DFT results

Q: What does HSEsol give for the (10-10) surface of Cu2InAlO4 (P-3m1) (13.3 Å film)?
A: The ionization energy is 5.64 eV.

Q: What does GGA-PBEsol give for the (100) face of matlockite-type BaFI (P4/nmm) (4.6 Å thick)?
A: The ionization energy is 6.42 eV.

Q: What does SCAN give for the (010) face of CaCd2C3N6 (C2/m) (10.7 Å thick)?
A: The ionization energy is 5.51 eV.

Task: estimate the GGA-PBEsol result for the (11-20) face of ordered Al0.5Ga0.5N (P3m1) (7.9 Å thick).
Answer: ionization energy 5.74 eV

Q: What does GGA-PBE give for the (11-20) face of ordered Cd0.5Hg0.5S0.75Se0.25 (P3m1) (10.7 Å thick)?
A: The ionization energy is 5.61 eV.

Task: estimate the r²SCAN result for the (001) surface of pyrite-type PtSb2 (Pa-3) (6.5 Å film).
Answer: ionization energy 4.75 eV

Task: estimate the r2SCAN+rVV10 result for the (100) surface of HfThSi2O8 (I-4m2) (6.9 Å film).
Answer: ionization energy 7.34 eV

Task: estimate the PBEsol+D3(BJ) result for a free-standing 2D crystal of CuGaBr4 (P2/m) (N = 3 layers).
Answer: ionization energy 4.87 eV

Q: What does PBE+D3 give for the (11-20) face of ordered Hg0.5Zn0.5O (P3m1) (8.3 Å thick)?
A: The ionization energy is 5.89 eV.

Q: What does GGA-PBEsol give for the (001) face of KNa2SbS4 (I-42m) (3.9 Å thick)?
A: The ionization energy is 6.23 eV.

Task: estimate the LDA result for a free-standing 2D crystal of 2H-tungsten disulfide (N = 4 layers).
Answer: ionization energy 5.20 eV
Measurements on WS2 (R3m) find an ionisation energy of 5.74 eV (film, 1 layer).

Task: estimate the r2SCAN+rVV10 result for a (010) slab of vanadium pentoxide (t ≈ 12 Å, outermost O atoms replaced with S).
Answer: ionization energy 6.96 eV

Task: estimate the GGA-PBE result for a sheet of GeBi2Te4 (under +1% of biaxial strain in its plane) (remark: doubtful).
Answer: ionization energy 5.23 eV

Q: What does LDA give for the (11-20) face of ordered Cd0.2Zn0.8Te (R3m) (4.3 Å thick)?
A: The ionization energy is 5.53 eV.

Q: What does HSEsol give for the (10-10) face of w-indium nitride (6.2 Å thick)?
A: The ionization energy is 5.82 eV.

Task: estimate the revPBE result for the (100) face of SiHfO4 (P4/nbm) (10.1 Å thick).
Answer: ionization energy 7.29 eV

Q: What does r²SCAN give for the (10-10) face of alpha-gallium nitride (5.5 Å thick)?
A: The ionization energy is 5.95 eV.
In the lab, GaN (P63mc) shows an ionisation energy of 7.5 eV (p-type; sum of electron affinity and band gap).

Q: What does optB88-vdW give for the (11-20) face of lithium gallium selenide (R3m) (4.1 Å thick)?
A: The ionization energy is 6.28 eV.

Q: What does PBEsol+U give for the (010) face of ordered Cd0.5Zn0.5Se (Pmc21) (21.6 Å thick)?
A: The ionization energy is 5.70 eV.

Task: estimate the r²SCAN result for the (010) face of ordered Sn0.5Si0.5O2 (Cmmm) (13.0 Å thick).
Answer: ionization energy 7.61 eV

Task: estimate the LDA result for a free-standing 2D crystal of HfSSe (P-3m1) (N = 3 layers).
Answer: ionization energy 5.88 eV

Task: estimate the PBE+D3(BJ) result for a free-standing 2D crystal of HfPtSSe3 (Pm) (1 ML) (remark: doubtful).
Answer: ionization energy 5.33 eV

Q: What does PBEsol+D3(BJ) give for the (010) surface of AgCuS2 (P21/c) (7.0 Å film)?
A: The ionization energy is 5.42 eV.

Q: What does LDA give for the (11-20) face of wurtzite magnesium telluride (P63mc) (9.1 Å thick)?
A: The ionization energy is 6.11 eV.